## monoclinic HfO2 (space group P21/c), +2% uniaxial strain along [010]
PBE results
energy relative to the unstrained structure: 3.782 meV atom⁻¹
longitudinal stress in uniaxial tension (+) or compression (−): 5.266 GPa

## SnZrS$_3$Te (space group P3m1), -1.5% (0001) biaxial strain, out-of-plane dimension fixed
LDA results
D(E) averaged from about 0.4 eV below to about 0.4 eV above E$_F$: 0.263 states/eV per atom
energy relative to the unstrained structure: 4.233 meV atom⁻¹
average in-plane stress (tensile positive): -1.981 GPa

## NiAs-type barium oxide (space group P6$_3$/mmc)
rigid-ion Morse (force field) results
atomic volume: 20.9 Å3/atom

## Al$_4$GaYN$_6$ (space group Cm)
PBEsol results
CBM effective mass: 0.27 m_e

## 3C-SiC (space group F-43m), at 12 GPa
Vashishta (force field) results
enthalpy H with P63mc (form 1) taken as zero: -10.26 meV atom⁻¹

## PdPtFeMn (space group Pmmm), external pressure of 5 GPa
PBE results
D(E) averaged from about 0.4 eV below to about 0.4 eV above E$_F$: 0.787 states/eV per atom
largest on-site spin moment: 3.373 μ_B

## CdHgZn2S4 (space group P3m1), -1% biaxial strain in the (0001) plane
r2SCAN results
calculated E$_g$: 1.09 eV

## Pt$_2$AgNi (space group P4/mmm), using the NiAgCu$_2$ cell parameters
PBE results
D(E) averaged from about 0.2 eV below to about 0.2 eV above E$_F$: 1.019 states/eV per atom
spin polarization ratio near the Fermi energy: -3.24 %
largest on-site spin moment: 0.453 μ_B
Drude plasma energy ħω_p averaged over directions: 6.553 eV
intraband plasma frequency ω$_p$ (E ∥ ab): 6.777 eV
unscreened plasma frequency along c: 6.079 eV

## Ga$_2$InSc$_3$N$_6$ (space group C2)
PET-MAD-S 1.6 (machine-learned potential) results
atomic volume: 10.9 Å3/atom

## hexagonal molybdenum phosphide
PBE results
lowest zone-center optical phonon frequency (negative if imaginary): 386.9 cm^-1

## ferrous chloride (FeCl$_2$), nanosheet
PBEsol results
WF: 5.33 eV

## Heusler Co2MnGa (space group Fm-3m), at 8 GPa
PBEsol results
D(E) averaged from about 0.2 eV below to about 0.2 eV above E$_F$: 0.508 states/eV per atom
mean Fermi velocity ⟨v$_F$⟩: 2.063 10⁵ m/s
spin polarization ratio near the Fermi energy: 80.79 %
largest on-site spin moment: 2.603 μ_B
Drude plasma energy ħω_p averaged over directions: 2.182 eV
direction-averaged ρλ: 26.28 10⁻¹⁶ Ω m²
measured: Co2MnGa (L21, Fm-3m) at ambient pressure: ordered moment 3 μB (for Mn)

## Ru3Co2Ni (space group P4/mmm)
SevenNet-l3i5 (machine-learned potential) results
elastic constant C$_{44}$: 151.0 GPa

## AlInO$_3$ (space group Cm)
PBE0@PBE results
calculated E$_g$: 4.15 eV

## hcp copper
r2SCAN results
atomic volume: 11.5 Å3/atom
measured: Cu (Fm-3m): volume 11.81 Å³/atom (diffraction)

## face-centered cubic hafnium
r2SCAN results
atomic volume: 22.6 Å3/atom
measured: Hf (P63/mmc): volume 22.35 Å³/atom (diffraction)

## CoFe$_4$B$_2$P (space group I4/mcm)
PBE results
lattice parameter along the a axis: 5.349 Å
c: 10.48 Å

## ordered Hf$_{0.8}$Ti$_{0.2}$Se$_2$, nanosheet, strained -1% along both in-plane axes
PBEsol results
WF: 5.24 eV

## FeBiLa$_2$O$_6$ (space group P$\bar{6}$m2)
MACE-MPA-0 (machine-learned potential) results
lowest zone-center optical phonon frequency (negative if imaginary): 38.73 cm^-1

## SnPb$_2$Se$_2$Te (space group P3m1), external pressure of 1.5 GPa
WC results
atomic volume: 29.1 Å3/atom

## ordered PdSn$_{0.5}$Si$_{0.5}$ (space group Pmn2$_1$)
r2SCAN results
calculated E$_g$: 0.00 eV

## cubic perovskite KMnF3 (space group Pm-3m)
r2SCAN results
remark: not the ground state
G$_{VRH}$: 32.19 GPa
Young's modulus (Voigt–Reuss–Hill average): 84.41 GPa
elastic constant C$_{11}$: 136.9 GPa
elastic constant C$_{12}$: 43.37 GPa
elastic constant C$_{44}$: 24.97 GPa
largest on-site spin moment: 4.623 μ_B
measured: shear modulus 30.96 GPa (perovskite, single crystal, 298 K, Hill average of single-crystal constants, ultrasonic pulse), C11 114.6 GPa (perovskite, single crystal, 298 K, Brillouin light scattering), C12 40.5 GPa (cubic, single crystal, Brillouin scattering), C44 25.6 GPa (perovskite, single crystal, 298 K, Brillouin light scattering), ordered moment 5 μB (perovskite, for Mn)

## AlCr$_4$S$_8$ (space group F$\bar{4}$3m), using the Mo$_4$AlS$_8$ cell parameters
WC results
D(E) averaged from about 0.4 eV below to about 0.4 eV above E$_F$: 0.599 states/eV per atom
spin polarization ratio near the Fermi energy: 10.78 %
largest on-site spin moment: 2.329 μ_B

## WTiSi$_4$ (space group Amm2), +2% strain applied along the [100] axis
vdW-DF-C09 results
D(E) averaged from about 0.2 eV below to about 0.2 eV above E$_F$: 0.506 states/eV per atom